DFT results

cobalt (Fm-3m, cubic) / GGA-PBEsol / density 9.319 g/cm³ / mean distance to the nearest neighbour 2.458 Å / lattice constant a 3.476 Å / mean distance from the Co site to its 12 nearest neighbours 2.458 Å [experimental value: density = 8.7 g/cm³ (β, 293 K), a = 3.544 Å (β, fcc, 298 K)]
BaPbHf2O6 (P4/mmm) / GGA-PBE / calculated band gap 3.43 eV
ordered Mg0.375Zn0.625O (P3m1, trigonal), biaxial ε∥ = -1%, (11-20) plane / GGA-PBEsol / volume 11.8 Å³ per atom
RbCa2AsSe (I-4m2) / GGA-PBE / formation energy -1.05 eV per atom
AsIPbSr (Pmm2, orthorhombic) / PET-MAD-S 1.6+D3(BJ) (machine-learned potential) / volume 46.1 Å³ per atom
Ru4CSi3 (R3) / GGA-PBE / formation energy -0.21 eV per atom
ordered W0.25Mo0.75O3 (Pm, monoclinic), +2.4% [100] uniaxial strain / GGA-PBEsol / hole mass (harmonic mean over directions) 1.817 m_e
2H-zinc sulphide / PET-OMAD-S (machine-learned potential) / volume 19.2 Å³ per atom [experimental value: volume = 19.81 Å³/atom (diffraction)]